Computed values

1. BiTeCl [P63mc], biaxially strained by +4.5% in the (0001) plane, cell otherwise fixed: HSE06@PBE calculated smallest direct gap 1.557 eV [expt.: unstrained BiTeCl (polar hexagonal layered, P63mc): band gap = 0.7 eV (optical spectroscopy)]
2. barium calcium hafnium oxide BaCaHf2O6 [P4/mmm]: DFT (PBE) elastic constant C33 330.2 GPa, elastic constant C44 68.90 GPa, Poisson's ratio (Hill average) 0.263, longitudinal speed of sound in a polycrystal 6.222 km/s, transverse speed of sound in a polycrystal 3.531 km/s, elastic Debye temperature 481.5 K
3. ordered Na0.5Li0.5Pd3 [C2/m]: PET-OMat-S (machine-learned potential) lowest optical phonon at the zone centre (negative if imaginary) 71.10 cm⁻¹
4. strontium zirconium oxide SrZrO3 [P4mm]: DFT (PBE) volume 14.5 Å³ per atom [expt.: SrZrO3 (Pnma): volume = 13.79 Å³/atom (diffraction)]
5. hcp Ge: PET-OMat-S (machine-learned potential) volume 19.4 Å³ per atom [expt.: Ge (Fd-3m): volume = 22.63 Å³/atom (298 K, diffraction)]
6. Ca3La3Sn2 [Pmmm], -4.5% biaxial strain in the (001) plane: DFT (PBEsol) volume 28.9 Å³ per atom
7. Ca6CN2Te [P4/mmm]: PW91 calculated band gap 0.33 eV
8. ordered Hf0.75Ti0.25O2 [P2/m]: DFT (PBE) lattice constant a 4.808 Å, lattice constant b 3.186 Å, lattice constant c 9.624 Å, density 8.012 g/cm³, mean distance to the nearest neighbour 2.047 Å, β of the conventional cell 90.35 °
9. ordered W0.5Mo0.5O3 [P4mm], biaxially strained by +2% in the (001) plane, cell otherwise fixed: DFT (PBE) energy relative to the unstrained cell 15.68 meV/atom, mean in-plane stress, positive in tension 8.764 GPa
10. ZnSiN2 [R3m], -1.5% biaxial strain in the (10-10) plane: hybrid DFT (HSE06) calculated smallest direct gap 1.947 eV
11. ZrTi3Si4 [Pmm2]: revPBE (remark: doubtful: it includes the strain energy of another functional's geometry) energy of formation -0.48 eV per atom
12. half-Heusler LuNiSb [F-43m], +3.6% biaxial strain in the (111) plane: DFT (PBEsol) volume 20.7 Å³ per atom [expt.: unstrained LuNiSb (F-43m): volume = 20.04 Å³/atom (diffraction)]
13. Al3BN4 [P3m1], under 6 GPa pressure: DFT (PBE) volume 9.3 Å³ per atom
14. PbSi3C2Ge2 [Cmm2], uniaxially strained by -2% along [001]: DFT (r2SCAN) density of states within about 0.2 eV of the Fermi level 0.254 states/eV per atom, energy relative to the unstrained cell 2.583 meV/atom, uniaxial stress, positive in tension -2.518 GPa
15. lutetium aluminum nitride Lu3AlN [Pm-3m]: MS2 (remark: doubtful: it includes the strain energy of another functional's geometry) energy of formation -1.03 eV per atom
16. intermetallic RuCoNi [P3m1]: rSCAN net moment 0.98 μB per atom
17. tungsten molybdenum nitride W2MoN3 [P-6m2]: DFT (PBEsol) (remark: without LO-TO splitting) top optical phonon 503 cm⁻¹
18. scandium gallium aluminum nitride ScGaAl2N4 [P-42m]: DFT (PBEsol) elastic constant C13 151.3 GPa, elastic constant C33 243.8 GPa, elastic constant C44 109.5 GPa, Poisson's ratio (Hill average) 0.313, longitudinal speed of sound in a polycrystal 8.389 km/s, transverse speed of sound in a polycrystal 4.376 km/s
19. vanadium carbide VC2 [P6/mmm], constrained to the VB2 lattice: DFT (r2SCAN) (remark: doubtful) mean Fermi velocity 4.644 10⁵ m/s
20. potassium lanthanum ruthenium oxide KLaRu2O6 [Amm2]: DFT (r2SCAN) volume 12.2 Å³ per atom
21. ordered Zr0.5Ti0.5H2 [C2/m]: DFT (PBE) volume 8.3 Å³ per atom
22. vanadium sulfide VS2, sheet, isotropic in-plane strain of +0.8%: DFT (PBEsol) mean distance to the nearest neighbour 2.336 Å, height between the outermost atoms 2.931 Å, shortest distance from V to its first shell of neighbours 2.336 Å, longest distance from V to its first shell of neighbours 2.336 Å
23. rock salt AgCl [Fm-3m]: DFT (PBE) (remark: without LO-TO splitting) top optical phonon 93 cm⁻¹ [expt.: highest zone-centre phonon = 105 cm⁻¹ (290 K, far-infrared reflection)]
24. holmium platinum nickel silicide Ho4Pt5Ni2Si2 [Pbam]: DFT (PBE) energy of formation -0.97 eV per atom
25. HfSiC2 [R3m], -2% biaxial strain parallel to (0001): DFT (PBEsol) lattice constant a 3.216 Å, lattice constant c 16.86 Å, density 7.608 g/cm³, mean distance to the nearest neighbour 1.952 Å, shortest distance from Hf to its first shell of neighbours 2.079 Å, longest distance from Hf to its first shell of neighbours 2.216 Å
26. iridium silicide Ir2Si [P63/mmc], under 20 GPa pressure: WC density of states within about 0.2 eV of the Fermi level 0.452 states/eV per atom
27. Ti3GaN4 [Pm-3m]: DFT (PBE) bulk modulus 246 GPa
28. wurtzite ZnS, +2% biaxial strain parallel to (0001): GW (G0W0 from PBE) calculated band gap 3.04 eV [expt.: unstrained ZnS (2H, P63mc): band gap = 3.91 eV (2 K, gap at Gamma)]
29. Sn2GeTe3 [P-3m1], +1% biaxial strain parallel to (11-20): DFT (PBE) (remark: doubtful) energy relative to the unstrained cell 1.781 meV/atom
30. intermetallic Zr3Ta3Ga4 [Amm2]: vdW-DF-cx (remark: doubtful: it includes the strain energy of another functional's geometry) energy of formation -0.36 eV per atom
31. tantalum oxide Ta2O5 [Cmmm], -1.6% biaxial strain parallel to (001): DFT (PBEsol) energy relative to the unstrained cell 13.78 meV/atom, mean in-plane stress, positive in tension -10.45 GPa
32. ordered Si0.5Sn0.5 [F-43m]: DFT (r2SCAN) hole mass (harmonic mean over directions) 0.110 m_e, shear modulus (Hill average) 42.29 GPa, Young's modulus (Hill average) 103.9 GPa, elastic constant C11 104.7 GPa, elastic constant C12 43.22 GPa